Calculated properties

* CrTi2HfC2N2 (Cm), Cm order with 42% unlike pairs: HSE06 total magnetic moment per atom 0.30 μB per atom
* Fe3Sn (P63/mmc): PBEsol total magnetic moment per atom 1.64 μB per atom [experimental value: net moment = 1.7 μB/atom (at 2 K, by SQUID magnetometry, on a single crystal)]